r²SCAN predicts that YNiAl2 (Cmcm, #63) has a ΔH_f of -0.68 eV/atom.
PBEsol predicts that Li2ScAg11B4 (P-3m1, #164) has a ΔH_f of -0.15 eV/atom.
r²SCAN predicts that Sc5HfTi2N8 (P2/m) has a lowest plasma energy E_p over electric-field directions of 3.13 eV, a second-largest principal plasma energy ħω_p as a fraction of the largest of 0.99, a solar absorptivity of a planar surface of 50 %, a daylight transmittance at a film thickness of 200 nm of 15 %, a −ε′/ε″ (555 nm) of 0.00 and a spectral reflectance at 555 nm of 6 %.
r2SCAN+rVV10 gives Cs2MgP2O6 (R-3m) a B_0 of 80 GPa.
Eliashberg theory (on r2SCAN's linear response, with PBEsol's spin-orbit correction) gives W5Si3 (I4/mcm) (spin-orbit: if heavy) a clean-limit coherence length (r2SCAN, with any SOC correction) of 116 nm, a relative width of the superconducting gap distribution on the Fermi surface in r2SCAN, with any spin-orbit coupling correction of 29 % and a λ⟨ω²⟩ (r2SCAN, with any SOC correction) of 259 meV².
r²SCAN gives Pd2Ag2Zn (I4/mmm, #139) (spin-orbit: if heavy) a r2SCAN resistivity of a square wire of width 8 nm at 300 K, including any spin-orbit correction of 19.1 μΩ cm.
r2SCAN+U gives V2O3F (Pmma) (remark: the magnetic order is undecided) a maximum on-site magnetic moment of 1.46 μ_B, a μ_0M of 0.56 T and an energy gain of the FM state over the most stable alternative spin configuration of 1 meV per magnetic atom.
r²SCAN gives the (30-4) surface of BiPt5Se3 (Pc) (remark: perhaps lowered by a distortion) a surface formation energy of 0.87 J m⁻².
r²SCAN predicts that TiGeF6 (R3, #146) has an average volume per atom of 15.8 Å^3/atom.
r²SCAN gives NaC6 (Immm, #71) a shear modulus of 87 GPa and an elastic modulus (E) of 211 GPa.
r²SCAN predicts that CaSi2 (P63/mmc) has an average volume per atom of 20.9 Å^3/atom. In experiments on CaSi2 (P-3m1), the volume is 22.25 Å³/atom (diffraction).
r²SCAN predicts that Rb2KBa2W2O8(AsO4) (P-1) has a density ρ of 4.49 g/cc, an E_compound − E_competing phases of 41 meV/atom and an energy of cohesion of 5.42 eV/atom.
BSE on r2SCAN predicts that trifluoroborane (Cmcm, #63) has a boron K-edge XANES linear dichroic signal of 35.00 Mb.
PBEsol predicts that Pd2Cu2H3 (Cmmm) has an average volume per atom of 8.6 Å^3/atom.
r2SCAN+U with the gap of HSE06, with independent particles predicts that CuPdO2 (Pmna, #53) has an imaginary part of the film's refractive index at 365 nm of 0.80 and a film n at 365 nm of 3.46.
r²SCAN predicts that RbZn2Sb2 (C2/m, #12) (no spin) has a ΔH_f of -0.29 eV/atom.